Calculated properties

Crystal	Symmetry	Case	Method	Remark	Result	expt.
Ti3NH4	R-3m	-	r2SCAN	-	energy of formation -0.92 eV/atom	-
CoLaPO	P4/nmm	-	r2SCAN	-	volume 16.4 Å³/atom	-
Zn$_2$MgP$_2$	P4$_2$/nmc	-	r2SCAN+rVV10	-	energy of formation -0.42 eV/atom	-
CaPdPb	Pnma	-	r2SCAN	-	volume 23.8 Å³/atom	CaPdPb (P-62m): volume = 23.00 Å³/atom (diffraction)
millerite (NiS)	-	-	r2SCAN	-	volume 13.9 Å³/atom	volume = 14.02 Å³/atom (diffraction)
CrAgS$_2$	R-3m	-	PBE	-	largest atomic moment 2.57 μB; magnetisation 0.00 T	CrAgS2 (R3m): ordered moment = 2.66 μB (for Cr, at 1.5 K, by neutron diffraction, on a powder)
InTe	I4/mcm	-	r2SCAN	-	energy of formation -0.14 eV/atom	-
Mg$_2$Pb$_5$Te$_2$I$_{10}$	P-3m1	-	r2SCAN+rVV10	-	share of Pb s in the valence edge 21 %	-
SrB$_4$O$_7$	Pmn2$_1$	-	r2SCAN	-	electronic permittivity by r2SCAN 3.03	-
LaI$_3$	P6$_3$/m	-	r2SCAN	-	volume 41.1 Å³/atom	-
LiCN	P6$_3$mc	-	r2SCAN	-	energy of formation -0.22 eV/atom	LiCN (Pnma): formation enthalpy = -121 kJ/mol
V4Cr2C3H3	C2/m	-	r2SCAN	-	volume 8.2 Å³/atom	-
KB$_4$F$_{13}$	P1	-	r2SCAN	-	volume 13.3 Å³/atom	-
ZrSb	Cmcm	-	r2SCAN	-	volume 23.8 Å³/atom	-
LuKP$_2$S$_6$	P-1	-	r2SCAN	-	density 3.45 g/cm³; energy above competing phases 41 meV/atom; cohesive energy 4.02 eV/atom	-
PtRbCs	Pnma	-	r2SCAN	-	energy of formation -0.08 eV/atom	-
URb$_2$Br$_6$	C2/m	-	r2SCAN+rVV10	-	density 4.60 g/cm³; energy above competing phases -47 meV/atom; cohesive energy 3.69 eV/atom	-
Pt$_3$Lu$_5$B	P6$_3$/mcm	-	r2SCAN	-	calculated band gap 0.00 eV	-
NiTaGe	Pnma	-	r2SCAN	-	shear modulus 82.9 GPa; Young's modulus 221 GPa	-
Ir$_2$ThB$_2$	I4/mmm	-	r2SCAN	-	net moment 0.00 μB/atom	-
Al$_4$InNiSc	P4/mmm	-	r2SCAN	-	density 4.55 g/cm³; cohesive energy 4.08 eV/atom; states at Fermi level 0.29 per eV per atom	-
zabuyelite (Li2CO3)	C2/c	-	r2SCAN+D4	-	density 2.15 g/cm³; energy above competing phases -234 meV/atom	density = 2.11 g/cm³ (monoclinic, 298 K)
EuOBr	P4/nmm	-	r2SCAN	the magnetic order is undecided	net moment 2.00 μB/atom	-
In$_2$Li	P6$_3$/mmc	-	r2SCAN	-	energy of formation -0.14 eV/atom	-
TiCsCl$_3$	P6$_3$/mmc	-	r2SCAN+rVV10	-	largest atomic moment 1.35 μB; magnetisation 0.00 T	-
Li2Nd	I4/mmm	-	r2SCAN+rVV10	4f moments left out	net moment 0.00 μB/atom	-
BeCl$_2$	P-3m1	-	HSE06	-	calculated band gap 7.12 eV	-
CrLuF$_5$	P4/mmm	-	r2SCAN+U	-	volume 20.1 Å³/atom	-
Zr$_5$Sb$_3$	P6$_3$/mcm	spin-unpolarized	r2SCAN	-	volume 22.6 Å³/atom	-
Fe$_3$Ni$_2$F$_{10}$	C2/m	-	r2SCAN+U	-	volume 11.7 Å³/atom	-
NaSbTeSe	P2$_1$2$_1$2$_1$	-	r2SCAN+rVV10	-	net moment 0.00 μB/atom	-
MoHf$_2$Ge$_2$	P4/mbm	-	r2SCAN	-	calculated band gap 0.00 eV	-